According to DFT-PBEsol, ZnCdSiTe4 [C2] has a cell volume per atom of 31.3 A^3/atom.

According to DFT-PBE, SnGe2SiO8 [Pmmm] (+0.75% (001) biaxial strain) has a cell volume per atom of 10.2 A^3/atom.

At the CHGNet 0.3.0 (machine-learned potential) level, Cu3Au-type Ir3Nb shows a cell volume per atom of 15.2 A^3/atom. In the lab, it shows a volume of 14.75 Å³/atom (diffraction).

At the DFT (LDA) level, B2 NiAl [Pm-3m] (-1.6% biaxial strain in the (111) plane) shows a cell volume per atom of 11.1 A^3/atom. When unstrained NiAl (Pm-3m) is measured, the volume is 11.96 Å³/atom (diffraction).

According to PET-MAD-S 1.6 (machine-learned potential), Ru2Ta3 [P4/mmm] (-1% (100) biaxial strain) has a cell volume per atom of 16.1 A^3/atom.

At the MACE-MPA-0+D3(BJ) (machine-learned potential) level, CsTlBrF2 [Imm2] (+1% uniaxial strain along [001]) shows a cell volume per atom of 27.9 A^3/atom.

At the PET-OMat-S (machine-learned potential) level, HfTiN2 [C2] shows a cell volume per atom of 10.8 A^3/atom.

According to MACE-MPA-0 (machine-learned potential), TaTi2CrC4 [Cmmm] (uniaxial strain ε = +2% along [001]) has a cell volume per atom of 10.0 A^3/atom.

According to CHGNet 0.3.0 (machine-learned potential), LiLuH2F2 [R3m] (under 8 GPa pressure) has a cell volume per atom of 10.3 A^3/atom.

At the PET-OMat-S (machine-learned potential) level, alpha-copper indium diselenide shows a cell volume per atom of 25.4 A^3/atom. In the lab, it shows a volume of 24.30 Å³/atom (293 K, diffraction).

According to PET-MAD-S 1.6 (machine-learned potential), ordered Ta0.5Nb0.5Ru3 [P4/mmm] (-0.8% (001) biaxial strain) has a cell volume per atom of 14.5 A^3/atom.

At the DFT-PBEsol level, TiRuAs [P-62m] (at 2 GPa) shows a cell volume per atom of 14.5 A^3/atom.

At the DFT-PBEsol level, L10 titanium aluminide (-2.4% (100) biaxial strain) shows a cell volume per atom of 15.3 A^3/atom.

At the DFT (r2SCAN) level, RuAg [P-6m2] shows a cell volume per atom of 15.3 A^3/atom.

At the PET-OMat-S (machine-learned potential) level, omega-tantalum shows a cell volume per atom of 18.7 A^3/atom. Measurements on Ta (P-421m) find a volume of 18.34 Å³/atom (diffraction).

At the DFT-PBEsol level, MoCrB8 [C2/m] (+2% (010) biaxial strain) shows a cell volume per atom of 8.1 A^3/atom.

According to DFT-PBEsol, WZrBi2O8 [C2] has a cell volume per atom of 13.2 A^3/atom.

At the MACE-MPA-0 (machine-learned potential) level, Sc2Lu2Si3 [P-6m2] (under 8 GPa pressure) shows a cell volume per atom of 23.0 A^3/atom.

At the PET-OMAD-S (machine-learned potential) level, wurtzite aluminum arsenide shows a cell volume per atom of 22.9 A^3/atom. In the lab, AlAs (F-43m) shows a volume of 22.67 Å³/atom (diffraction).

According to PET-OMAD-S (machine-learned potential), stannite CdCu2SiTe4 (uniaxial strain ε = +1.6% along [110]) has a cell volume per atom of 27.6 A^3/atom.

According to SevenNet-l3i5 (machine-learned potential), VTiO4 [Cmmm] has a cell volume per atom of 10.5 A^3/atom.

At the DFT (r2SCAN) level, tin triphosphide [R-3m] shows a cell volume per atom of 21.2 A^3/atom. As measured, it has a volume of 20.65 Å³/atom (diffraction).

According to DFT (r2SCAN), In4Ga3AlN8 [P3m1] (-0.5% biaxial strain in the (11-20) plane) has a cell volume per atom of 13.3 A^3/atom.

According to DFT (LDA), ordered ZnTe0.75Se0.25 [Pm-3m] has a cell volume per atom of 20.9 A^3/atom.

According to r2SCAN+rVV10, PtRb2H4 [I4/mmm] has a cell volume per atom of 20.2 A^3/atom.

At the DFT-PBE level, Zr2PbBaO6 [Pmm2] (+3% (100) biaxial strain) shows a cell volume per atom of 15.7 A^3/atom.

At the DFT-PBEsol level, AlGaNa2O4 [P-3m1] shows a cell volume per atom of 11.8 A^3/atom.

At the DFT-PBEsol level, ordered PbSi0.5Ge1.5 [Cm] (uniaxial strain ε = +2.4% along [001]) shows a cell volume per atom of 27.9 A^3/atom.

According to DFT-PBE, cubic perovskite lanthanum scandate has a cell volume per atom of 13.5 A^3/atom. Experimentally, LaScO3 (Pnma) has a volume of 13.31 Å³/atom (diffraction).

At the DFT-PBEsol level, NbTa2N3 [P-6] (-0.5% (10-10) biaxial strain) shows a cell volume per atom of 11.2 A^3/atom.

At the DFT-PBEsol level, Cd3ZnS3Se [P1] (ordered, space group P1, 42% unlike pairs) shows a cell volume per atom of 24.1 A^3/atom.

At the PET-MAD-S 1.6 (machine-learned potential) level, HfZr2C3 [I4/mmm] shows a cell volume per atom of 12.9 A^3/atom.